We ran revTPSS on NbNiSi in F-43m and found that its D(E) averaged from about 0.2 eV below to about 0.2 eV above EF is 0.872 states/eV per atom and its average band velocity magnitude at EF is 3.281 10⁵ m/s.
We ran LDA on Ge3C in P-4m2 and found that its single-crystal elastic constant C44 is 93.31 GPa, its VRH Poisson's ratio is 0.218, its HV (empirical estimate) is 12.07 GPa, its longitudinal sound velocity vl (polycrystalline) is 6.107 km s⁻¹, its transverse sound velocity vt of the polycrystalline aggregate is 3.667 km s⁻¹ and its elastic Debye temperature θD is 478.8 K.
When cubic lanthanum oxyfluoride in F-43m, cubic is calculated with GGA-PBE, the calculated min. direct gap is 4.986 eV.
When Hf2Ag in Cmmm, orthorhombic is calculated with GGA-PBEsol, the D(E) averaged from about 0.4 eV below to about 0.4 eV above EF is 1.209 states/eV per atom.
We ran GGA-PBE on AgPbLaTeO6 in F-43m, cubic (remark: without LO-TO splitting) and found that its top zone-centre optical mode is 638 cm^-1.
We ran GGA-PBE on δ-tungsten mononitride (at 16 GPa) and found that its softest optical mode frequency at q = 0 (negative if unstable) is 491.6 cm^-1.
We ran r²SCAN on Na2MnGeO4 in Pc, monoclinic and found that its net magnetic moment μ is 0.62 μ_B/atom.
In experiments on SiO2 (P3121), the shear modulus is 45 GPa (quartz, isotropic polycrystalline average), the Young's modulus is 76 GPa (quartz, single crystal, whisker, along whisker axis), the C11 is 86.8 GPa (α quartz, single crystal), the C12 is 7 GPa (α quartz, single crystal) and the C13 is 11.9 GPa (experiment quoted from Kushibiki et al.). When α-quartz SiO2 in P3121 is calculated with rev-vdW-DF2, the polycrystalline shear modulus in the Voigt-Reuss-Hill approximation is 41.84 GPa, the aggregate Young's modulus Y (VRH) is 96.20 GPa, the single-crystal elastic constant C11 is 83.62 GPa, the single-crystal elastic constant C12 is 20.53 GPa and the single-crystal elastic constant C13 is 22.26 GPa.